Within DFT-r2SCAN, monoclinic VBiO₄ [C2/c] is found to have an electric field gradient Vzz at Bi of -25.8 ×10²¹ V/m², a quadrupole asymmetry parameter for bismuth of 0.95, an abs(CQ) for Bi of 263 MHz, a highest pure quadrupole resonance frequency of bismuth of 40.5 MHz, an electric field gradient Vzz at V of -2.25 ×10²¹ V/m² and a quadrupole asymmetry parameter for vanadium of 0.66. In the lab, VBiO4 (C2/c) shows a field gradient asymmetry of 0.38 (for V, by solid-state ⁵¹V NMR, on a polycrystal).

Within DFT-r2SCAN, orthorhombic AlGaAuCa [Amm2] is found to have an electric field gradient Vzz at Ga of 2.38 ×10²¹ V/m², a quadrupole asymmetry parameter for gallium of 0.84, an abs(CQ) for Ga of 9.85 MHz, a highest pure quadrupole resonance frequency of gallium of 5.48 MHz, an electric field gradient Vzz at Al of 1.51 ×10²¹ V/m² and a quadrupole asymmetry parameter for aluminum of 0.88.